We ran DFT-r2SCAN on BaSr3Nb2Mo2O12 (R32) and found that its net moment is 0.00 μB/atom. We ran DFT-PBEsol on ThRu2 (P6_3/mmc) and found that its energy of formation is -0.27 eV/atom. Experimentally, ThRu2 (Fd-3m) has a formation enthalpy of -86.5 kJ/mol (give or take 0.017, by direct synthesis calorimetry). We ran DFT-r2SCAN on HfVAs (P4/nmm) and found that its volume is 16.1 Å³/atom. When RuO2 (P42/mnm) is calculated with DFT-r2SCAN, the volume is 10.5 Å³/atom. In experiments on it, the volume is 10.45 Å³/atom (diffraction).